First-principles data

Mg2Rh6C (Fm-3m, #225) by PET-OMat-S (machine-learned potential) → V/N 13.8 Å³/atom
CsRb2Na15As6 (P31m, #157) by AM05 → V/N 29.6 Å³/atom
CaCdC4N4S4 (C2) by HSEsol → V/N 19.2 Å³/atom
NiAgCu5 (R3m, #160) by DFT (PBEsol) → V/N 12.0 Å³/atom
AgGaSe2 (AGSe) (P-4m2, #115) by AM05 → V/N 25.3 Å³/atom; vs measured: AgGaSe2 (I-42d): volume = 24.26 Å³/atom (diffraction)
In5NP3Sb (Cm, #8) by PET-OMAD-S (machine-learned potential) → V/N 24.8 Å³/atom
KIrTe2 (C2/m, #12) by r2SCAN meta-GGA → V/N 28.2 Å³/atom
Ca3EuGe2As4 (Cm, #8) by r2SCAN meta-GGA → V/N 24.7 Å³/atom